DFT results

Compound & Space group & System & Functional & Remark & Result & measured \\
\hline
SnPbSi3Ge5 & P1 & - & GGA-PBEsol & - & ΔH$_{f}$ 0.09 eV per atom & - \\
Fe$_{2}$CoPdNi$_{4}$ & Pmmm & - & PET-OMat-S (machine-learned potential) & - & cell volume per atom 11.7 A^3/atom & - \\
In$_{4}$GeO$_{8}$ & C2/m & - & LDA & - & cell volume per atom 12.9 A^3/atom & - \\
MgI$_{2}$O$_{6}$ & P3 & (0001) in-plane biaxial strain of +1.6% & PBE+D3(BJ) & - & lattice constant a 5.677 angstrom; unit-cell parameter c 4.615 angstrom; density 4.824 g/cc; average nearest-neighbor distance 1.870 angstrom; shortest bond length from O to its first coordination sphere 1.837 angstrom; longest O–neighbour distance in the first coordination sphere 2.098 angstrom & - \\
delafossite CuScO$_{2}$ & R-3m & - & r²SCAN & - & elastic stiffness constant C$_{33}$ 395.3 GPa; elastic stiffness constant C$_{44}$ 20.85 GPa; ν$_{VRH}$ 0.352; speed of sound (longitudinal, polycrystalline) 6.857 km s⁻¹; polycrystalline shear wave velocity 3.279 km s⁻¹; Debye temperature Θ$_{D}$ from the average sound velocity 470.4 K & - \\
TiVO4 & P21/c & -1.5% biaxial strain in the (001) plane & r²SCAN & - & theoretical bandgap 0.00 eV & - \\
ZrHfS$_{4}$ & P-6m2 & in the unit cell of ZrMoS$_{4}$ & LDA (VWN) & doubtful & density of states within about 0.2 eV of the Fermi energy 0.149 states/eV per atom & - \\
Al$_{2}$SiO$_{5}$ & Pnnm & (001) in-plane biaxial strain of -1.5% & rigid-ion Morse (force field) & - & cell volume per atom 10.3 A^3/atom & unstrained Al2SiO5 (Pnnm): volume 10.70 Å³/atom (298 K, diffraction) \\
Hf$_{3}$Co$_{2}$Si$_{3}$ & Cmcm & - & GGA-PBE & - & cell volume per atom 15.2 A^3/atom & - \\
zinc-blende ZnS & F-43m & +2% uniaxial strain along [111] & MACE-MPA-0 (machine-learned potential) & - & cell volume per atom 20.4 A^3/atom & unstrained ZnS (F-43m): volume 19.78 Å³/atom (diffraction) \\
Co$_{3}$Cu$_{3}$Sn$_{2}$ & R-3m & - & LDA & - & density of states within about 0.2 eV of the Fermi energy 1.113 states/eV per atom; electron spin polarization in an energy window around E$_{F}$ -60.89 %; maximum local spin moment 1.367 Bohr magnetons & - \\
Al$_{2}$Ni & Fm-3m & in the unit cell of Al$_{2}$Cu & optB86b-vdW & - & density of states within about 0.2 eV of the Fermi energy 0.452 states/eV per atom; mean Fermi velocity ⟨v$_{F}$⟩ 8.781 10⁵ m/s; maximum local spin moment 0.000 Bohr magnetons & - \\